With LDA, we obtain for Ba2SrTl3S3Cl3 (Cm) an effective mass of electrons of 0.33 m_0.

With PBEsol, we obtain for AlSiCN (P3m1) a Voigt–Reuss–Hill shear modulus of 142.7 GPa, a polycrystalline Young's modulus (Hill) of 349.0 GPa, a single-crystal elastic constant C11 of 440.0 GPa, a single-crystal elastic constant C12 of 121.4 GPa and a single-crystal elastic constant C13 of 84.17 GPa.

With r2SCAN, we obtain for Hg3Ga3S3Te2Se (P31m) (remark: doubtful: it includes the strain energy of another functional's geometry) a formation energy per atom of -0.31 eV/atom.

Calculations on Ru2Pt (Immm) with HSE06 (remark: without LO-TO splitting) yield a highest optical phonon frequency at Γ of 213 1/cm.

With r2SCAN, we obtain for Sc6Ga2N (Fm-3m) a D(E) averaged from about 0.2 eV below to about 0.2 eV above EF of 0.916 states/eV per atom, a Voigt–Reuss–Hill shear modulus of 54.63 GPa, a polycrystalline Young's modulus (Hill) of 134.8 GPa, a single-crystal elastic constant C11 of 137.8 GPa, a single-crystal elastic constant C12 of 57.74 GPa and a single-crystal elastic constant C44 of 67.27 GPa.

Calculations on MgZrIrAl (F-43m) with PBEsol yield a low-frequency dielectric constant of 37.4.

With GFN1-xTB (tight binding), we obtain for spinel zinc gallium oxide (Fd-3m) (ε = +3% along [110], all other strain components zero) a min. optical phonon freq. at Γ (imag. as negative) of 52.31 1/cm.

Calculations on Ba2ScAgO4 (P4/mmm) with r2SCAN yield a lattice parameter a of 4.121 angstrom, a unit-cell parameter c of 8.411 angstrom, a D_calc of 5.712 g cm⁻³ and an average nearest-neighbor distance ⟨dNN⟩ of 2.221 angstrom.

Calculations on Ti6GaAs2 (P-62m) with HSE06 yield a calculated VBM–CBM gap of 0.00 eV.

With LDA, we obtain for hexagonal close-packed aluminium a volume per atom of 16.0 A^3/atom. When Al (Fm-3m) is measured, the volume is 16.41 Å³/atom (diffraction).

With SOGGA, we obtain for RuCu4Al5 (P4/mmm) a volume per atom of 12.9 A^3/atom.

With RPA@r²SCAN, we obtain for CsCdP (P-6m2) a formation energy per atom of -0.43 eV/atom.

With HISS, we obtain for ordered Mg0.4Cd0.2Zn0.4Se (I-4m2) a volume per atom of 25.2 A^3/atom.

With SevenNet-l3i5+D3(BJ) (machine-learned potential), we obtain for ordered Bi2Se0.5S1.5Te (Pm) a formation energy per atom of -0.33 eV/atom.

With MS-B86bl, we obtain for Cu2Ga2SeS3 (C2) a calculated VBM–CBM gap of 0.80 eV. When CuGaS1.5Se0.5 (alloy, I-42d) is measured, the optical gap is 2.14 eV (temperature not clearly stated, probably 77 K, absorption).

Calculations on AlCd (P-6m2) (1 + 1 superlattice) with HSE06 yield a calculated VBM–CBM gap of 0.00 eV.

Calculations on Ir3Co (Pm-3m) (in the Ir3Rh lattice) with r2SCAN yield a min. optical phonon freq. at Γ (imag. as negative) of 96.19 1/cm.

Calculations on TiPTe (Immm) with r²SCAN+rVV10 yield a volume per atom of 18.7 A^3/atom.

Calculations on MgCdSSe (P3m1) (+3% biaxial strain in the (0001) plane) with PBEsol yield a low-frequency dielectric constant of 9.0.

With G0W0+BSE, we obtain for RbAgCaH4 (I4mm) (on the lattice of RbKCaH4) an Eb^exc of the direct-exciton ground state of 0.933 eV, an energy of the first bright exciton of 3.285 eV and a n(589 nm) with excitonic effects of 2.071.

With HSE06, we obtain for RbLiSnCl6 (P312) (+1.6% biaxial strain in the (0001) plane, other dimensions held) an average nearest-neighbor distance ⟨dNN⟩ of 2.574 angstrom, a shortest bond length from Sn to its first coordination sphere of 2.452 angstrom and a longest Sn bond length in the first coordination shell of 2.452 angstrom.

With PET-OMAD-S (machine-learned potential), we obtain for tantalum digermanide (TaGe2) (Fddd) a formation energy per atom of -0.31 eV/atom.

With PET-MAD-S 1.6 (machine-learned potential), we obtain for Sc3HfZr2Ni6 (C2/m) (biaxial ε∥ = -1%, (001) plane) a volume per atom of 15.7 A^3/atom.

Calculations on Mn2CoAl (F-43m) (-1% uniaxial strain along [001]) with MACE-MPA-0 (machine-learned potential) (remark: without LO-TO splitting) yield a highest optical phonon frequency at Γ of 280 1/cm.

With r2SCAN, we obtain for Y6Ge3Se2S (C2/m) (biaxial ε∥ = +0.75%, (001) plane) (remark: without LO-TO splitting) a highest optical phonon frequency at Γ of 217 1/cm.

Calculations on RbK4AuP2 (R-3m) with MS1 yield a volume per atom of 31.4 A^3/atom.

With PET-MAD-S 1.6 (machine-learned potential), we obtain for NbTi2Mo (Fm-3m) (remark: without LO-TO splitting) a highest optical phonon frequency at Γ of 247 1/cm.

With N12, we obtain for RbIBr (C2/m) (remark: doubtful) a directional harmonic mean hole mass ⟨1/mh*⟩⁻¹ of 2.784 m_0.

With r²SCAN+SOC, we obtain for Mo2Ge (I4/mmm) a volume per atom of 15.1 A^3/atom.

With PET-OMat-S (machine-learned potential), we obtain for Mg2PbSiSb4 (I-4) a min. optical phonon freq. at Γ (imag. as negative) of 37.55 1/cm.

Calculations on YRh2PtB (P4/mmm) with HSE06 yield a calculated VBM–CBM gap of 0.00 eV.

Calculations on TaNb2S6H3 (Cm) with HSE06+D3(BJ) yield a min. optical phonon freq. at Γ (imag. as negative) of 151.7 1/cm.